ZrTi2Al4 (space group I4/mmm) by r²SCAN -> V/N 17.2 Å³/atom
Cs2IrTe3O12 (space group C2/m) by r²SCAN -> V/N 14.7 Å³/atom
V2FeSi2 (space group C2/m) by r²SCAN -> V/N 12.8 Å³/atom
KCuHF6 (space group P1) by r²SCAN -> V/N 12.7 Å³/atom
La2Co9Al (space group Cmmm) by r²SCAN -> V/N 15.1 Å³/atom
K2Pr2IrO7 (space group R-3c) by r²SCAN -> V/N 15.0 Å³/atom
Nb2Fe3Ge (space group R-3m) by r²SCAN -> V/N 13.9 Å³/atom
BaLa2NbN4 (space group Cmcm) by r²SCAN -> V/N 18.8 Å³/atom
CaSbO2I (space group P21/m) by r²SCAN -> V/N 22.2 Å³/atom
Zn2GeF8 (space group C2/m) by r²SCAN -> V/N 11.4 Å³/atom
La5Ga2Bi2 (space group Cmce) by r²SCAN+rVV10 -> V/N 32.3 Å³/atom
Ba3SrY8Cu4O20 (space group Pm) by r²SCAN+U -> V/N 13.6 Å³/atom
Mn2Pt5Ga (space group Pbam) by r²SCAN -> V/N 14.8 Å³/atom
Heusler Ru2MnSi (space group Fm-3m) by r²SCAN -> V/N 12.7 Å³/atom
Rb3CePu2Se6 (space group C2/m) by r²SCAN+rVV10 -> V/N 32.1 Å³/atom
CsCe2Br7 (space group Pnma) by r²SCAN+U -> V/N 37.5 Å³/atom [expt.: volume 35.85 Å³/atom (200 K, diffraction)]